Simulation summary

Within MACE-MPA-0 (machine-learned potential), KLi₂AuO₂ (Imm2) is found to have an atomic volume of 16.2 Å^3/atom.

TaWReAsP₂ (Cm) was studied in LDA, where its atomic volume equals 14.7 Å^3/atom.

TiMoRu₃Co₃ (P4̄m2) was studied in MACE-MPA-0 (machine-learned potential), where its atomic volume equals 13.1 Å^3/atom.

In the lab, unstrained GaBO3 (R-3c) shows a volume of 8.53 Å³/atom (100 K, diffraction). calcite-type GaBO₃ (+3% biaxial strain in the (10-10) plane) was studied in GGA-PBEsol, where its atomic volume equals 9.0 Å^3/atom.

TiTaC (P3m1) was studied in GGA-PBE, where its atomic volume equals 13.5 Å^3/atom.

In₂GaN₃ (Cm) (-1% biaxial strain in the (010) plane) was studied in GFN1-xTB (tight binding), where its atomic volume equals 15.5 Å^3/atom.

In the lab, AuCd (Pm-3m) shows a volume of 18.30 Å³/atom (diffraction). Within PET-OMat-S (machine-learned potential), B2 AuCd (Pm3̄m) is found to have an atomic volume of 19.5 Å^3/atom.

Sb₂STe₂ (R3m) was studied in revPBE+D3(BJ), where its atomic volume equals 27.7 Å^3/atom.

When K2PbO3 (P63/mcm) is measured, the volume is 15.87 Å³/atom (diffraction). K₂PbO₃ (Cmc2₁) was studied in vdW-DF-cx, where its atomic volume equals 18.7 Å^3/atom.

Within PET-OMat-S (machine-learned potential), YInGaP₃ (C2/m) is found to have an atomic volume of 20.8 Å^3/atom.

Within GGA-PBEsol, HFeS₂ (Cmcm) (remark: doubtful) is found to have an atomic volume of 13.3 Å^3/atom.

PdNiTe₄ (P2/m) (-1.5% biaxial strain in the (001) plane) was studied in PBE+D3(BJ), where its atomic volume equals 22.4 Å^3/atom.

Within r²SCAN, Au₅Cu₃Sn₈ (C2/m) (-0.75% biaxial strain in the (001) plane) is found to have an atomic volume of 21.1 Å^3/atom.

Within rev-vdW-DF2, AlBNAs (R3m) (at 2 GPa) is found to have an atomic volume of 12.6 Å^3/atom.

Sc₂AgSnN₄ (P6̄m2) was studied in GGA-PBEsol, where its atomic volume equals 13.7 Å^3/atom.

HfTa₄C₅ (C2/m) (-1.6% uniaxial strain along [010]) was studied in GGA-PBEsol, where its atomic volume equals 11.1 Å^3/atom.